DFT results

Compound	Symmetry	Functional	Cell volume per atom [A^3/atom]	expt.
Ni3(O2)4	R-3	DFT-r2SCAN	9	-
Mg16InGa7P8N32	Cm	r²SCANh	11	-
TaTe3	Cmcm	r²SCAN+D4	27	-
FeCo4Al	C2/m	DFT-r2SCAN	11	-
SrCo2(AsO4)2	I4_1cd	r²SCAN+U	12	SrCo2(AsO4)2 (P-1): volume 12.70 Å³/atom (diffraction)
Tl2Cu2GeTe4	Ibam	DFT-r2SCAN	29	-
SrLaPd	Cmcm	r²SCAN+rVV10	35	-
Sc3Cu4Si4	Immm	r²SCAN+rVV10	15	-